DFT results

Task: estimate the PBE+D4 result for GaB2As3 (Cmc21) (remark: doubtful: it includes the strain energy of another functional's geometry).
Answer: ΔH$_f$ -0.03 eV per atom

Q: What does DFT-LDA give for the (0 1 0) Ge$_2$SiN$_4$ surface (P2$_1$/m) (7.5 Å thin film)?
A: The specific surface energy is 2.60 J m⁻².

Q: What does DFT (PBE) give for ordered Sn$_{0.5}$Ge$_{1.5}$SiN$_4$ (C2)?
A: The calculated widest DOS gap near the Fermi level E$_F$ is 1.979 eV and the calculated highest occupied to lowest unoccupied eigenvalue gap is 1.979 eV.

Q: What does DFT (PBE) give for the (0 1 0) Ga$_5$AlAs$_6$ surface (Cm) (12.2 Å thin film)?
A: The average nearest-neighbor distance ⟨d$_{NN}$⟩ is 2.480 angstrom, the slab thickness between the outermost nuclei is 10.68 angstrom and the minimum interatomic distance is 2.464 angstrom.

Task: estimate the DFT-LDA result for a sheet of orthorhombic GeS (2-layer).
Answer: m$_e$* 0.37 m_e

Task: estimate the PET-OMat-S+D3(BJ) (machine-learned potential) result for the (1 0 0) GaPO$_4$ surface (I$\bar{4}$) (10.0 Å thin film).
Answer: specific surface energy 0.97 J m⁻²

Task: estimate the DFT (PBE) result for Ti$_{Sb}$ in Na$_3$SbSeS$_3$ (R3m) (1-in-4 replacement).
Answer: substitutional energy -2.15 eV

Q: What does DFT (PBE) give for YAlO$_3$ (R$\bar{3}$c)?
A: The ΔH$_f$ is -3.31 eV per atom.
As measured, YAlO3 (perovskite, Pnma) has a formation enthalpy of -1813.4 kJ/mol (298 K).

Task: estimate the DFT-LDA result for a sheet of ordered W$_{0.5}$Mo$_{0.5}$AsI (Pm) (2-layer) (remark: doubtful).
Answer: work function 3.39 eV

Q: What does HSE06@PBE give for the (10$\bar{1}$0) wurtzite AlP surface (13.4 Å thin film)?
A: The electron affinity is 3.67 eV.

Q: What does DFT (PBEsol) give for Sn$_{Si}$ (q = 0) (site 4 of 6) in Si$_3$GeSn$_2$ (P1) (24-atom simulation cell)?
A: The calculated highest occupied to lowest unoccupied eigenvalue gap is 0.000 eV.

Q: What does DFT (PBE) give for Li2ZrWO6 (R3)?
A: The calculated widest DOS gap near the Fermi level E$_F$ is 3.197 eV and the calculated highest occupied to lowest unoccupied eigenvalue gap is 3.197 eV.

Q: What does RPBE give for Ta$_2$NbGe$_6$ (C222)?
A: The volume is 16.8 Å3/atom.

Q: What does rev-vdW-DF2 give for the (10$\bar{1}$0) MoCrC$_2$ surface (P$\bar{3}$m1) (7.3 Å thin film) (remark: doubtful: it includes the strain energy of another functional's geometry)?
A: The specific surface energy is 2.59 J m⁻².

Task: estimate the WC result for the (110) surface of MgLuLi2 (Fm-3m) (5.0 Å film).
Answer: work function 2.60 eV

Q: What does r2SCAN+rVV10 give for v$_{In}$ (q = 0) in ordered CuIn$_{0.5}$Ga$_{0.5}$O$_2$ (Pmma) (32-atom simulation cell)?
A: The total spin moment m$_s$ of the cell is 3 μB and the largest atomic spin magnetic moment is 0.267 μB.

Q: What does rev-vdW-DF2 give for SbAsO$_4$ (P2$_1$/m)?
A: The volume is 14.8 Å3/atom.
Experiment gives it a volume of 14.65 Å³/atom (diffraction).

Q: What does MACE-MPA-0 (machine-learned potential) give for the (0001) hexagonal Gd$_2$O$_3$ surface (P$\bar{3}$m1) (6.0 Å thin film)?
A: The specific surface energy is 0.79 J m⁻².

Task: estimate the DFT (PBE) result for Ge substituting for Si (site 1 of 3) in HfZrCu2Si4 (P4mm) (1 in 16) (remark: doubtful).
Answer: mean density of states in a window of roughly ±0.4 eV centred on E$_F$ 0.351 states/eV per atom

Task: estimate the DFT (PBE) result for the (0 0 1) In$_2$MoO$_6$ surface (P4$_2$/mnm) (9.6 Å thin film).
Answer: average nearest-neighbor distance ⟨d$_{NN}$⟩ 1.969 angstrom, slab thickness between the outermost nuclei 7.719 angstrom and minimum interatomic distance 1.882 angstrom

Task: estimate the RPBE result for ScVTa2O8 (Imm2) (remark: doubtful: it includes the strain energy of another functional's geometry).
Answer: ΔH$_f$ -2.69 eV per atom

Q: What does DFT (PBEsol) give for a neutral Ga vacancy (site 2 of 2) in LaBiGa2O6 (R3) (30-atom cell, from the pure elements) (remark: doubtful: it includes the strain energy of another functional's geometry)?
A: The E$_f$ is 7.62 eV.

Q: What does SevenNet-l3i5 (machine-learned potential) give for Mo$_3$CrN$_4$ (P$\bar{3}$m1)?
A: The ΔH$_f$ is -0.46 eV per atom.

Task: estimate the DFT (PBEsol) result for the (001) surface of SnSiO4 (P-421m) (11.9 Å film).
Answer: IP 5.21 eV